SnCS4 [No. 12]
functional: MACE-MPA-0 (machine-learned potential)
average volume per atom: 26.1 Å3/atom

tetragonal Tl<sub>2</sub>SnPbI<sub>6</sub> [P4/m, #83]
functional: GGA-PBEsol
average volume per atom: 43.1 Å3/atom

tetragonal ScAlO<sub>3</sub> [P4/mbm, #127]
functional: MACE-MPA-0 (machine-learned potential)
average volume per atom: 9.6 Å3/atom
experiment: ScAlO3 (Pnma): volume 9.30 Å³/atom (283 K, diffraction)

Mn6SiSnC2 [P4/mmm]
functional: LDA
average volume per atom: 10.6 Å3/atom

rhombohedral AgBiF<sub>4</sub> [R-3m, #166]
functional: PBE+D3
average volume per atom: 16.2 Å3/atom

cubic Cu [Fm-3m, #225], (001) plane strained biaxially by +1.6%
functional: GGA-PBE
average volume per atom: 12.1 Å3/atom
experiment: unstrained Cu (Fm-3m): volume 11.83 Å³/atom (diffraction)

W4SSe7 [P3m1]
functional: GFN1-xTB (tight binding)
average volume per atom: 18.6 Å3/atom

tetragonal ZrO<sub>2</sub>, (110) plane strained biaxially by -3%
functional: PET-OMat-S (machine-learned potential)
average volume per atom: 11.0 Å3/atom
experiment: unstrained ZrO2 (P42/nmc): volume 11.16 Å³/atom (diffraction)

cubic PbTiO<sub>3</sub> [Pm-3m, #221], Pmmm prior to relaxation
functional: SevenNet-0 (machine-learned potential)
average volume per atom: 12.5 Å3/atom
experiment: PbTiO3 (P4mm): volume 12.68 Å³/atom (298 K, diffraction)

B1 InN
functional: TPSS
average volume per atom: 12.9 Å3/atom
experiment: InN (P63mc): volume 15.39 Å³/atom (diffraction)

open-framework Si (Si24) [Cmcm, #63]
functional: GFN1-xTB (tight binding)
average volume per atom: 23.7 Å3/atom
experiment: Si (Fd-3m): volume 20.02 Å³/atom (diffraction)

monoclinic BaAu<sub>2</sub>PbO<sub>4</sub> [C2/m, #12], (001) plane strained biaxially by +0.75%
functional: GGA-PBE
average volume per atom: 20.4 Å3/atom

monoclinic Mg<sub>16</sub>Fe<sub>12</sub>Hg [Cm, #8]
functional: GGA-PBE
average volume per atom: 16.5 Å3/atom

monoclinic ordered Cd<sub>0.5</sub>Zn<sub>0.5</sub>Ga<sub>2</sub>O<sub>4</sub> [C2/m, #12]
functional: SevenNet-0 (machine-learned potential)
average volume per atom: 11.3 Å3/atom

AgBr [F-43m]
functional: SevenNet-0 (machine-learned potential)
average volume per atom: 31.5 Å3/atom
experiment: AgBr (Fm-3m): volume 24.07 Å³/atom (diffraction)

IrCo2 [P3m1], -1% uniaxial strain along [1-100]
functional: GGA-PBE
average volume per atom: 12.3 Å3/atom

Ni5Al3 [Cmmm], -3% biaxial strain in the (001) plane
functional: LDA
average volume per atom: 10.5 Å3/atom

orthorhombic CdMnZnS<sub>3</sub> [Imm2, #44], (001) plane strained biaxially by -1.5%
functional: PET-OMat-S+D3(BJ) (machine-learned potential)
average volume per atom: 21.6 Å3/atom

cubic ScSn<sub>3</sub>Si<sub>4</sub> [Pm-3m, #221], (001) plane strained biaxially by -0.75%
functional: GGA-PBEsol
average volume per atom: 21.6 Å3/atom

trigonal ZnGeN<sub>2</sub> [P3m1, #156]
functional: GGA-PBE
average volume per atom: 12.0 Å3/atom
experiment: ZnGeN2 (Pna21): volume 11.40 Å³/atom (diffraction)

cubic Cs<sub>2</sub>GeF<sub>6</sub> [Fm-3m, #225]
functional: PET-MAD-S 1.6 (machine-learned potential)
average volume per atom: 20.1 Å3/atom
experiment: volume 20.18 Å³/atom (diffraction)

HfTiN2F2 [P-4m2]
functional: revPBE
average volume per atom: 11.1 Å3/atom

trigonal MgAl<sub>2</sub>CGe [P3m1, #156], uniaxially strained by -2.4% along [0001]
functional: r²SCAN
average volume per atom: 15.1 Å3/atom

Ti4CN3 [Pm-3m], +1% uniaxial strain along [110]
functional: GGA-PBEsol
average volume per atom: 9.5 Å3/atom